DFT results

beta-indium monoselenide (+1% axial strain in the [0001] direction) was studied in DFT-LDA (remark: without LO-TO splitting), where its top optical phonon equals 236 cm⁻¹. Experimentally, unstrained InSe (P63/mmc) has a highest zone-centre phonon of 227 cm⁻¹ (micro-Raman at room temperature).
Within DFT (r2SCAN), Pt<sub>3</sub>Cu<sub>2</sub>Zn<sub>3</sub> (Immm, #71) is found to have a density of 13.87 g/cm³, a mean distance to the nearest neighbour of 2.549 Å, a lattice constant a of 2.908 Å, a lattice constant b of 4.306 Å, a lattice constant c of 17.37 Å and a mean distance from the Pt site to its 14 nearest neighbours of 2.787 Å.
Mg<sub>2</sub>Pt<sub>4</sub>AlGa<sub>3</sub> (Pmm2, #25) was studied in DFT (PBEsol), where its density of states within about 0.4 eV of the Fermi level equals 0.338 states/eV per atom and its energy relative to the Fmm2 order equals 0.176 meV/atom.
Within DFT (r2SCAN), Ge<sub>7</sub>Si (P-4m2, #115) ((001)-plane biaxial strain: -0.8%) is found to have a lattice constant a of 3.962 Å, a lattice constant c of 11.31 Å, a density of 5.020 g/cm³, a mean distance to the nearest neighbour of 2.428 Å, a shortest distance from Si to its first shell of neighbours of 2.407 Å and a longest distance from Si to its first shell of neighbours of 2.407 Å.
tellurium dioxide (C2/c, #15) (shear strain of +3% between the [100] and [010] directions) was studied in mBEEF, where its theoretical smallest direct gap equals 3.890 eV. When unstrained TeO2 (alpha-TeO2 (paratellurite), P41212) is measured, the smallest direct gap is 3.79 eV (powder, diffuse reflectance spectroscopy).
NbMoN<sub>2</sub> (P-3m1, #164) was studied in DFT (r2SCAN), where its density equals 8.657 g/cm³, its mean distance to the nearest neighbour equals 2.194 Å, its lattice constant a equals 2.889 Å, its lattice constant c equals 5.753 Å and its mean distance from the Nb site to its 6 nearest neighbours equals 2.220 Å.
Within DFT (r2SCAN), SrAu<sub>3</sub>Ga<sub>2</sub> (P6/mmm, #191) is found to have a theoretical band gap of 0.00 eV.
Within HISS, Pd<sub>4</sub>Ni<sub>4</sub>Si<sub>3</sub>Ge (I4mm, #107) is found to have a theoretical band gap of 0.00 eV.
Within DFT (PBEsol), H4PbPCl3 (R3, rhombohedral) is found to have a lowest optical phonon at the zone centre (negative if imaginary) of -102.1 cm⁻¹.
FeCo<sub>3</sub> (P4/mmm, #123) was studied in MGGAC, where its density of states within about 0.2 eV of the Fermi level equals 0.596 states/eV per atom, its spin polarisation near the Fermi level equals -55.04 % and its largest spin moment on one atom equals 2.987 μB.
Sr<sub>2</sub>FeIr<sub>4</sub>Ge<sub>3</sub> (P-4m2, #115) was studied in vdW-DF-C09, where its net moment equals 0.32 μB per atom.
Ba<sub>4</sub>Co (Fdd2, #43) was studied in DFT (r2SCAN), where its density equals 4.025 g/cm³, its mean distance to the nearest neighbour equals 2.892 Å, its lattice constant a equals 14.71 Å, its lattice constant b equals 15.11 Å, its lattice constant c equals 9.029 Å and its mean distance from the Co site to its 6 nearest neighbours equals 3.047 Å.
SrMnSb<sub>2</sub> (P4/nmm, #129) ((001)-plane biaxial strain: +0.75%) was studied in hybrid DFT (HSE06), where its largest spin moment on one atom equals 4.456 μB. Experimentally, unstrained SrMnSb2 (orthorhombic Pnma) has an ordered moment of 4 μB (single crystal, for Mn, 80 K, single-crystal neutron diffraction).
Within DFT (PBEsol), RhPt<sub>2</sub>AlGa (Cmmm, #65) ((100)-plane biaxial strain: +2.4%) is found to have a theoretical band gap of 0.00 eV.
Within hybrid DFT (HSE06), Cd<sub>3</sub>Pb<sub>3</sub>S<sub>2</sub>Se<sub>4</sub> (P3m1, #156) is found to have a density of 5.693 g/cm³, a mean distance to the nearest neighbour of 2.711 Å, a lattice constant a of 4.333 Å, a lattice constant c of 24.02 Å and a mean distance from the Pb site to its 4 nearest neighbours of 2.929 Å.
Within GAM, In<sub>7</sub>PAs<sub>4</sub>Sb<sub>2</sub> (R3m, #160) (remark: doubtful: it includes the strain energy of another functional's geometry) is found to have an energy of formation of -0.03 eV per atom.